{"formula": "Al₄Ca", "sg": "I4/mmm", "xc": "DFT-r2SCAN", "calculated E_gap [eV]": 0.00}
{"formula": "Ag₂InS₄Sc", "sg": "P3m1", "xc": "DFT-HSE06", "calculated E_gap [eV]": 2.23}
{"formula": "Sc₂Se₄Zn spinel", "experiment": "band gap = 1.35 eV (powder, diffuse reflectance)", "xc": "HSE06 with spin-orbit coupling", "calculated E_gap [eV]": 0.77}
{"formula": "Ba(OH)₂·H₂O", "sg": "Cm", "xc": "r2SCAN+rVV10", "calculated E_gap [eV]": 4.73}
{"formula": "MoPd₂", "sg": "Immm", "xc": "DFT-r2SCAN", "calculated E_gap [eV]": 0.00}
{"formula": "AgK₂Sb", "sg": "Cmcm", "xc": "DFT-HSE06", "calculated E_gap [eV]": 1.68}
{"formula": "Cl₆CoRe", "sg": "P312", "xc": "r2SCAN+U+rVV10", "calculated E_gap [eV]": 1.81}
{"formula": "KN₂Ta", "sg": "P4₁2₁2", "experiment": "KN2Ta (Pbca): band gap = 2.5 eV (powder, diffuse reflectance)", "xc": "DFT-HSE06", "calculated E_gap [eV]": 3.24}